Within GW (G₀W₀@PBE), ZnSiN2 (zinc silicon nitride) [No. 156] is found to have a calculated minimum vertical band gap of 1.552 eV. ordered W0.25Mo0.75O3 [No. 6] was studied in LDA, where its calculated minimum vertical band gap equals 2.285 eV. ordered Hf0.25Zr0.75O2 [No. 21] ((001) plane strained biaxially by +1.5%) was studied in HSE06, where its calculated minimum vertical band gap equals 5.689 eV. vacancy-ordered double perovskite Cs2TeBr6 [Fm-3m] was studied in LDA, where its calculated minimum vertical band gap equals 2.138 eV. Within HSE06@PBE, AlBN2 [No. 156] ((0001) plane strained biaxially by -2.4%) is found to have a calculated minimum vertical band gap of 6.624 eV. TiSiO4 [Cmmm] (-2.25% biaxial strain in the (010) plane) was studied in GW (G₀W₀@PBE), where its calculated minimum vertical band gap equals 2.839 eV. Within HSEsol, gallium aluminum nitride (Ga2AlN3) [No. 186] is found to have a calculated minimum vertical band gap of 3.812 eV. As measured, Ga2AlN3 (alloy, P63mc) has a band gap of 4.09 eV (film, photoluminescence peak). A 2D sheet of BiCl3 (bismuth chloride) was studied in HSEsol, where its calculated minimum vertical band gap equals 4.313 eV. ordered Sc0.25In0.5Ga0.25N [No. 156] (10 GPa) was studied in HSE06, where its calculated minimum vertical band gap equals 2.103 eV. Within GLLB-SC, ordered Na0.5Li0.5NbO3 [No. 146] (2 GPa) is found to have a calculated minimum vertical band gap of 5.612 eV. Within HSEsol, HfGeO4 (hafnium germanate) [No. 65] is found to have a calculated minimum vertical band gap of 3.278 eV. Within PBE+D3(BJ), In4Te2SeS [P3m1] (remark: doubtful: the gap is so narrow that the bands may be crossed or inverted) is found to have a calculated minimum vertical band gap of 0.144 eV. Within PBEsol, zinc-blende Si0.5Ge0.5 is found to have a calculated minimum vertical band gap of 1.641 eV. Within PBE, SnO2 (tin dioxide) [No. 61] is found to have a calculated minimum vertical band gap of 0.935 eV. Measurements on SnO2 (rutile, P42/mnm) find a band gap of 3.8 eV (powder, UV-vis-NIR diffuse reflectance). Within HSE03, NaGe3P3 [No. 26] ((001) plane strained biaxially by -3%) (remark: doubtful: the step to a band edge, which was taken from another method's bands, may not hold here) is found to have a calculated minimum vertical band gap of 2.227 eV. Na2Mg2CS [No. 99] ((001) plane strained biaxially by -0.75%) was studied in HSE06@PBE, where its calculated minimum vertical band gap equals 1.665 eV. Within HSE06, ordered Hf0.25Ti0.75O2 [No. 21] is found to have a calculated minimum vertical band gap of 3.770 eV. Pb2ZrTiO6 [P4mm] was studied in PBEsol, where its calculated minimum vertical band gap equals 2.027 eV. Within PBEsol+U, rhombohedral iron(III) fluoride [No. 167] (+2.25% [11-20]/[1-100] shear strain) is found to have a calculated minimum vertical band gap of 3.733 eV. A 2D sheet of ordered Ge0.5Sn0.5I2 (strained -1.5% along both in-plane axes) was studied in HSE06+D3(BJ), where its calculated minimum vertical band gap equals 3.035 eV. Within GW (G₀W₀@PBE), Sn3S5Se [No. 156] ((0001) plane strained biaxially by -2.25%) is found to have a calculated minimum vertical band gap of 1.907 eV. ordered CuIn0.5Al0.5O2 [No. 164] ((10-10) plane strained biaxially by -1.5%) was studied in PBE+D3+SOC, where its calculated minimum vertical band gap equals 1.503 eV. hexagonal lanthanum oxide [No. 164] ((0001) plane strained biaxially by -1.5%) was studied in PBEsol, where its calculated minimum vertical band gap equals 3.849 eV. Measurements on La2O3 (C-form, Ia-3) find an optical gap of 5.6 eV (film, onset of strong absorption, UV absorption edge). BiSbS2I2 [No. 31] was studied in HSE06+D3(BJ), where its calculated minimum vertical band gap equals 2.352 eV. Within HSE06, a sheet of HfTiS4 is found to have a calculated minimum vertical band gap of 1.263 eV. GeTi2O6 [No. 5] was studied in PBE, where its calculated minimum vertical band gap equals 3.721 eV. Within PBEsol, ordered Sc0.6In0.4N [No. 166] ((0001) plane strained biaxially by -0.75%) is found to have a calculated minimum vertical band gap of 1.729 eV. Within PBE0@PBE, a 2D sheet of SnBiSbTe4 (strained -3% along both in-plane axes) is found to have a calculated minimum vertical band gap of 1.569 eV. ZnSiO3 [Ibam] (-0.5% uniaxial strain along [010]) was studied in LDA, where its calculated minimum vertical band gap equals 3.629 eV. Within PBE0@PBE, CdIn2Te4 [I-4] (on the lattice of CdGa2Te4) is found to have a calculated minimum vertical band gap of 1.999 eV. Experimentally, unstrained CdIn2Te4 (I-4) has a smallest direct gap of 1.25 eV (293 K, unpolarized, optical absorption). Ba3CaF8 [Pm-3m] was studied in HSE06@PBE, where its calculated minimum vertical band gap equals 8.169 eV. Within HSE06@PBE, Al3As2Sb [No. 44] (ε_[010] = -1%, uniaxial) is found to have a calculated minimum vertical band gap of 1.685 eV.